crystal & space group & system & experiment & functional & remark & result \\
\hline
Ba$_2$SrTeO$_6$ & No. 148 & La dopant on a Ba site ($\mathrm{La_{Ba}}$), at the allowed chemical potentials that minimize its formation energy & - & r2SCAN with HSE06 band edges & - & formation energy at the VBM for charge state +1 -2.01 eV; formation energy at the VBM for charge state -1 6.20 eV \\
TiVPt2 & P4/mmm & - & - & r2SCAN + spin-orbit coupling & - & magnetic anisotropy energy density 0.47 MJ/m³; magnetocrystalline energy 0.17 meV per magnetic atom \\
NiRh2Ir & C2/m & - & - & r2SCAN + spin-orbit coupling & - & magnetic anisotropy energy density 2.23 MJ/m³; magnetocrystalline energy 0.73 meV per magnetic atom \\
In$_2$(HPO$_3$)$_3$ & No. 176 & T = 300 K & - & r²SCAN & - & median relaxation time τ of the heat carriers in the most thermally resistive direction 18 ps \\
AgScZrSe$_4$ & No. 74 & - & - & r2SCAN+rVV10 and r2SCAN & - & polaron-renormalized hole effective mass 0.46 m₀ \\
Y5Ru2O12 & C2/m & - & - & r²SCAN & - & Y 4d electron count per atom (filled states) 1.1; DOS-weighted average of E − E$_{VBM}$ over occupied Y 4d states -2.95 eV; Ru 4d electron count per atom (filled states) 5.7; DOS-weighted average of E − E$_{VBM}$ over occupied Ru 4d states -3.84 eV; O 2p electron count per atom (filled states) 4.9; DOS-weighted average of E − E$_{VBM}$ over occupied O 2p states -2.79 eV \\
Y$_2$FeGaC & No. 123 & - & - & r2SCAN + spin-orbit coupling & - & magnetic anisotropy energy density 0.49 MJ/m³; magnetocrystalline energy 0.29 meV per magnetic atom \\
anatase (TiO$_2$) & - & Cl dopant on an O site ($\mathrm{Cl_{O}}$) & - & r2SCAN with HSE06 band edges & further charges may be stable & E(+/0) - E$_{VBM}$ 3.63 eV \\
monoclinic Cu$_2$GeS$_3$ & No. 9 & structure relaxed at the r²SCAN level & band gap 1.59 eV (exciton photoluminescence) & G0W0 and the Wannier-Mott model, for the lowest exciton, which may be dark or indirect & with the binding by the Wannier–Mott model & calculated optical gap 1.01 eV \\
rhombohedral IrF$_3$(10-11) on a trirutile-type Bi$_2$MgO$_6$(100) substrate & - & - & - & r2SCAN+rVV10 & - & dipole potential step across the interface 2.05 eV \\
SnGe2Se3 & P3m1 & - & - & r2SCAN+rVV10 & - & one-dimensional rms displacement of Sn atoms at 298 K 0.109 Å; one-dimensional rms displacement of Ge atoms at 298 K 0.116 Å; one-dimensional rms displacement of Se atoms at 298 K 0.102 Å \\
HfPtAl$_5$ & No. 123 & - & - & r²SCAN & - & zz component of the Pt electric-field-gradient tensor in its principal axis system 10.8 ×10²¹ V/m²; asymmetry parameter of the electric field gradient at Pt 0.00 \\
Mg$_3$Ir$_2$Al & No. 227 & Ir-193 Mossbauer data & - & r²SCAN & - & QS(Ir) -2.13 mm/s; zz component of the Ir electric-field-gradient tensor in its principal axis system -13.8 ×10²¹ V/m²; asymmetry parameter of the electric field gradient at Ir 0.00 \\
CuMg2GaSe4 & I-42m & Mn on Mg's site, in the growth that favours it most & - & r2SCAN with HSE06 band edges & - & E$_{form}$ (E$_F$ at midgap) -0.01 eV \\
AuInSn & No. 2 & - & - & r²SCAN & - & zz component of the Au electric-field-gradient tensor in its principal axis system -6.18 ×10²¹ V/m²; asymmetry parameter of the electric field gradient at Au 0.56; magnitude of C$_Q$(Au) 81.7 MHz; frequency of the uppermost Au NQR line 43.0 MHz \\
Mn$_2$Pd$_3$In & No. 65 & - & - & r2SCAN + spin-orbit coupling & - & orbital moment per Mn atom (M ∥ a) 0.012 μB; μ$_{orb}$ of Mn (spins ∥ b) 0.009 μB \\
Ba$_5$IrAu$_2$ & No. 15 & - & - & r²SCAN & - & magnitude of C$_Q$(Au) 134 MHz; frequency of the uppermost Au NQR line 71.9 MHz \\
La2(CN2)NCl & Cmmm & at 600 K & - & r²SCAN & - & lattice thermal conductivity κ$_L$ 2.2 W/(m·K); κ$_{lat}$ without phonon-isotope scattering 2.2 W/(m·K); phonon thermal conductivity for a grain size of 100 nm 1.9 W/(m·K); lattice thermal diffusivity 1.1 mm²/s; mode-heat-capacity-weighted average anharmonic linewidth as a percentage of frequency 7.4 \\
tetragonal TiRh & - & - & - & r²SCAN & - & critical temperature for antiferromagnetic order 87 K \\
β-Ga$_2$O$_3$ & - & Zr-vacancy pair ($\mathrm{Zr_{Ga}}$–$\mathrm{V_{O}}$) & - & HSE & - & E(+/0) - E$_{VBM}$ 4.09 eV; E$_{CBM}$ - E(+/0) 0.11 eV \\
Sc2CoNi3 & P63/mmc & - & - & r2SCAN + spin-orbit coupling & - & Sc orbital magnetic moment (spin quantization axis along [120]) -0.005 μB; Ni orbital magnetic moment (spin quantization axis along [120]) 0.017 μB \\
WTeSe on BiTeCl & - & - & - & r2SCAN+rVV10 with HSE06 band edges & unreliable, as it has next to no gap & ΔE$_c$ (WTeSe relative to BiTeCl) 1.876 eV \\
Sc$_2$AuZn$_{16}$ & No. 160 & - & - & r²SCAN & - & zz component of the Au electric-field-gradient tensor in its principal axis system -4.84 ×10²¹ V/m²; asymmetry parameter of the electric field gradient at Au 0.00; magnitude of C$_Q$(Au) 64.1 MHz; frequency of the uppermost Au NQR line 32.0 MHz \\
MnCo$_5$ & No. 65 & - & - & r2SCAN + spin-orbit coupling & - & orbital moment per Mn atom (M ∥ a) 0.018 μB; Mn orbital moment for magnetization along the c axis 0.016 μB \\